Simulation summary

orthorhombic Y₃ScO₆ (Cmc2₁), substitutional Hf on the Sc site, 1 in 4
functional: DSH
computed widest band gap in the vicinity of the Fermi level: 5.294 eV
computed E_gap (HOMO-LUMO): 1.266 eV
net spin magnetic moment per cell: 1 Bohr magnetons
largest local magnetic moment (spin contribution): 0.156 Bohr magnetons

β-Y₂Si₂O₇ (C2/m), substitutional Ba on the Y site, 1 in 6
functional: r²SCAN+D3(BJ)-ATM
computed widest band gap in the vicinity of the Fermi level: 5.346 eV
computed E_gap (HOMO-LUMO): 0.000 eV

B1 PbS, substitutional Cu on the Pb site, 12.5% Cu
functional: hybrid DFT (HSE06)
computed widest band gap in the vicinity of the Fermi level: 0.597 eV
computed E_gap (HOMO-LUMO): 0.000 eV
experiment: undoped PbS (Fm-3m): band gap 0.41 eV (bulk)

tetragonal ScOF (P4₁2₁2), substitutional Cl on the O site, 12.5% Cl
functional: DFT (r2SCAN)
computed widest band gap in the vicinity of the Fermi level: 4.489 eV
computed E_gap (HOMO-LUMO): 0.038 eV

Sr3V2AsO7 (Cm), middle pair
functional: PBEsol0
computed widest band gap in the vicinity of the Fermi level: 1.053 eV
net spin magnetic moment per cell: 2 Bohr magnetons
largest local magnetic moment (spin contribution): 0.579 Bohr magnetons

monoclinic Na₂LaBiTe₄ (P2/m), substitutional Zr on the La site, 1 in 4
functional: DD-r²SCANH
computed widest band gap in the vicinity of the Fermi level: 1.256 eV
computed E_gap (HOMO-LUMO): 0.685 eV
net spin magnetic moment per cell: 1 Bohr magnetons
largest local magnetic moment (spin contribution): 0.717 Bohr magnetons

Hf₅S₇Se₃, substitutional As on the S site (site 6 of 7) in a sheet, 1 in 14
functional: hybrid DFT (HSE06)
computed widest band gap in the vicinity of the Fermi level: 1.229 eV
computed E_gap (HOMO-LUMO): 0.000 eV

tetragonal NbOBr₃ (P-42₁m)
functional: GW (G₀W₀@r²SCAN)
computed widest band gap in the vicinity of the Fermi level: 3.756 eV
computed E_gap (HOMO-LUMO): 3.756 eV

BeZnS2 (P-4m2), P substituting for S, 1 in 16
functional: evGW0@r²SCAN
computed widest band gap in the vicinity of the Fermi level: 2.276 eV
computed E_gap (HOMO-LUMO): 1.217 eV

SrUO4 (R-3m)
functional: rSCAN
computed widest band gap in the vicinity of the Fermi level: 2.289 eV
computed E_gap (HOMO-LUMO): 2.289 eV

4H-SiC (P63mc), B substituting for C (site 2 of 2), 1 in 16
functional: PBEsol+D3
computed widest band gap in the vicinity of the Fermi level: 1.424 eV
computed E_gap (HOMO-LUMO): 0.000 eV
experiment: undoped SiC (4H, P63mc): band gap 3.2 eV (scanning tunnelling spectroscopy)

monoclinic Cd₅HgS₃Se₃ (Cm), neutral Hg on the Cd site (site 2 of 5), 36-atom cell
functional: hybrid DFT (HSE06)
computed widest band gap in the vicinity of the Fermi level: 1.342 eV
computed E_gap (HOMO-LUMO): 1.342 eV

α-SrSiO3 (C2/c), K substituting for Sr (site 2 of 2), 1 in 6
functional: B3LYP
computed widest band gap in the vicinity of the Fermi level: 5.834 eV
computed E_gap (HOMO-LUMO): 0.754 eV
net spin magnetic moment per cell: 1 Bohr magnetons
largest local magnetic moment (spin contribution): 0.144 Bohr magnetons

tetragonal AgAuGa₂Se₄ (I-4), substitutional Sn on the Ga site (site 1 of 2), 1 in 10
functional: hybrid DFT (HSE06)
computed widest band gap in the vicinity of the Fermi level: 0.458 eV
computed E_gap (HOMO-LUMO): 0.000 eV

monoclinic Hg₂ZnSTe₂ (Cm), neutral Hg monovacancy (site 1 of 4), 36-atom cell
functional: hybrid DFT (HSE06)
computed widest band gap in the vicinity of the Fermi level: 0.227 eV
computed E_gap (HOMO-LUMO): 0.000 eV

triclinic In₄Ga₂PAs₅ (P1), substitutional Ti on the In site (site 1 of 4), 1 in 12
functional: Hartree-Fock
remark: doubtful
computed widest band gap in the vicinity of the Fermi level: 6.346 eV
computed E_gap (HOMO-LUMO): 6.346 eV